Computed values

HSE06 run on SnZr₃O₈ (space group P2, no. 3) finished: energy of formation = -3.08 eV/atom
r2SCAN run on Hf₃Ca₂O₈ (space group R3̄m, no. 166) finished: density = 6.71 g/cm³, energy above competing phases = 78 meV/atom, cohesive energy = 7.15 eV/atom
DD-r2SCANH with spin-orbit coupling run on Na₂SbAsSe₄ (space group P1̄, no. 2) finished: calculated band gap = 1.29 eV
Boltzmann equation in PET-MAD, on a structure that the potential relaxed and DFT didn't run on magnesium metavanadate (MgV₂O₆) (space group C2/m, no. 12), temperature: 300 finished: mean lattice thermal conductivity at 300 K by the Boltzmann equation in a learned potential = 4.67 W/(m K), lattice thermal conductivity in its best direction at 300 K by the Boltzmann equation in a learned potential = 6.29 W/(m K), lattice thermal conductivity in its worst direction at 300 K by the Boltzmann equation in a learned potential = 3.34 W/(m K), ratio of the best direction's lattice thermal conductivity to the worst's at 300 K by the Boltzmann equation in a learned potential = 1.88, mean lattice thermal conductivity with one isotope of each element at 300 K by the Boltzmann equation in a learned potential = 4.69 W/(m K), mean width of the phonons, as a share of their frequency, at 300 K by the Boltzmann equation in a learned potential = 3.66 %
r2SCAN run on KTi6Bi2 (space group P4/mmm) finished: density = 5.78 g/cm³, energy above competing phases = 115 meV/atom, cohesive energy = 3.82 eV/atom, states at Fermi level = 0.80 per eV per atom
r2SCAN+U run on Pt₂FeSbO₈ (space group Imm2, no. 44), (1 0 0) facet finished: ionization energy = 7.19 eV
r2SCAN run on InP₂N₄ (space group P6̄2m, no. 189), temperature: 300 finished: lattice thermal conductivity along c at 300 K by the Boltzmann equation in r2SCAN = 13.94 W/(m K)
rev-vdW-DF2 run on Ge3Sb4 (space group R-3m) finished: net moment = 0.00 μB/atom
r2SCAN run on Mo₃Ta (space group P4/nmm, no. 129) finished: shear modulus = 120 GPa, Young's modulus = 311 GPa
r2SCAN run on Sn₂Ba₆NBr (space group R3̄, no. 148) finished: net moment = 0.00 μB/atom
r2SCAN+rVV10 run on Al₄AgK₃O₈ (space group P2₁, no. 4) finished: energy of formation = -2.66 eV/atom
r2SCAN run on HgAg₂ (space group Immm, no. 71), (1 0 1) facet finished: surface energy = 0.61 J/m2
r2SCAN+rVV10 run on RuFe₂S₆ (space group P3̄, no. 147) finished: volume = 13.7 Å³/atom
r2SCAN run on Pd₃NiO₈ (space group R3̄m, no. 166), (011̄2) facet, no spin finished: surface energy = 1.44 J/m2
r2SCAN run on SnInO₂ (space group I4mm, no. 107) finished: density = 5.31 g/cm³, energy above competing phases = 313 meV/atom, cohesive energy = 4.00 eV/atom, states at Fermi level = 0.48 per eV per atom
r2SCAN run on Ru₃Ti₂Sc (space group P4/mmm, no. 123), (1 0 1) facet finished: surface energy = 2.70 J/m2
r2SCAN+U run on CrFeF₆ (space group R3̄, no. 148), temperature: 300 (remark: without scattering by spins) finished: lattice thermal conductivity in its best direction at 300 K by the Boltzmann equation in r2SCAN+U = 13.81 W/(m K), mean lattice thermal conductivity with one isotope of each element at 300 K by the Boltzmann equation in r2SCAN+U = 10.51 W/(m K), lattice thermal conductivity along a at 300 K by the Boltzmann equation in r2SCAN+U = 8.85 W/(m K), lattice thermal conductivity along b at 300 K by the Boltzmann equation in r2SCAN+U = 8.85 W/(m K), lattice thermal conductivity along c at 300 K by the Boltzmann equation in r2SCAN+U = 13.81 W/(m K)
Boltzmann equation in the hybrid HSE06, with Cu's mass set to 16 run on 3R-CuLaO₂, temperature: 300, mass of: Cu, mass: 16.0 finished: share of the lattice thermal conductivity that is tunnelling between modes at 300 K by the Boltzmann equation in HSE06, with one element's mass changed = 1.06 %, share of the heat-carrying phonons' scattering that is by four-phonon collisions at 300 K by the Boltzmann equation in HSE06, with one element's mass changed = 11.6 %, free path beyond which half of the heat is carried at 300 K by the Boltzmann equation in HSE06, with one element's mass changed = 186.5 nm, lattice thermal conductivity along a at 300 K by the Boltzmann equation in HSE06, with one element's mass changed = 14.18 W/(m K), lattice thermal conductivity along b at 300 K by the Boltzmann equation in HSE06, with one element's mass changed = 14.18 W/(m K), lattice thermal conductivity along c at 300 K by the Boltzmann equation in HSE06, with one element's mass changed = 23.02 W/(m K)
r2SCAN run on B27 hafnium monoboride, (2 1 0) facet finished: work function = 3.93 eV
r2SCAN run on zinc-blende ZnSe (space group F-43m) finished: energy of formation = -0.85 eV/atom; vs expt.: formation enthalpy = -164 kJ/mol (experimental value from handbooks)
G₀W₀@r2SCAN run on NaNbO2 (space group P63/mmc) finished: least direct gap by G0W0 from r2SCAN = 2.45 eV, excess of the least direct gap over the band gap by G0W0 from r2SCAN = 0.12 eV
AMSET without the carriers' screening of phonons (r2SCAN's bands fitted to HSE06's, with spin-orbit coupling) run on Ba2AuBi (space group Fm-3m), temperature: 300, bands: hse06, carriers: holes, doping: 19 finished: Seebeck coefficient with 10¹⁹ holes per cm³ at 300 K by AMSET = 267 μV/K, peak power factor with holes at 300 K by AMSET = 32.5 μW/(cm K²), peak power factor with holes at 300 K by AMSET along the best axis = 32.5 μW/(cm K²), ratio of the best axis's peak power factor with holes at 300 K by AMSET to the worst axis's at that doping = 1.0, peak figure of merit with holes at 300 K for an assumed lattice = 0.65
HSE06 run on Zn2Ga2O5 (space group Cmcm) finished: energy of formation = -1.73 eV/atom
r2SCAN+U run on GaMn₂Na₅F₁₂ (space group P1̄, no. 2), (1 1̄ 0) facet finished: surface energy = 0.50 J/m2
r2SCAN run on Fe₈Mn₆V₃TiSi₆ (space group Pmmm, no. 47) finished: density = 7.27 g/cm³, energy above competing phases = 35 meV/atom, cohesive energy = 4.66 eV/atom, states at Fermi level = 0.22 per eV per atom
r2SCAN+rVV10 run on NdSbSe (space group Pnma, no. 62) finished: static permittivity = 23.3
r2SCAN+U run on Ni₅O₈ (space group R3̄m, no. 166), temperature: 300 (remark: without scattering by spins) finished: lattice thermal conductivity in its best direction at 300 K by the Boltzmann equation in r2SCAN+U = 38.60 W/(m K), mean lattice thermal conductivity with one isotope of each element at 300 K by the Boltzmann equation in r2SCAN+U = 31.08 W/(m K), lattice thermal conductivity along a at 300 K by the Boltzmann equation in r2SCAN+U = 38.60 W/(m K), lattice thermal conductivity along b at 300 K by the Boltzmann equation in r2SCAN+U = 38.60 W/(m K), lattice thermal conductivity along c at 300 K by the Boltzmann equation in r2SCAN+U = 12.68 W/(m K)
r2SCAN+U run on PtCu₂Y₂Sr₂BaO₁₀ (space group Cm, no. 8) finished: density = 6.51 g/cm³, energy above competing phases = 14 meV/atom
HSE06 run on (NF3)2·HF (space group C2) finished: calculated band gap = 8.74 eV
r2SCAN run on Rh2H3 (space group R-3c) finished: volume = 7.4 Å³/atom
the bands' velocities (r2SCAN, with PBEsol's spin-orbit correction) run on Ti₂SiTe₂ (space group R3̄m, no. 166), spin-orbit: if heavy finished: plasma energy in r2SCAN, with any correction for spin-orbit coupling = 3.25 eV
HSE06 run on Pb₄AsP₃ (space group R3̄, no. 148) finished: calculated band gap = 1.30 eV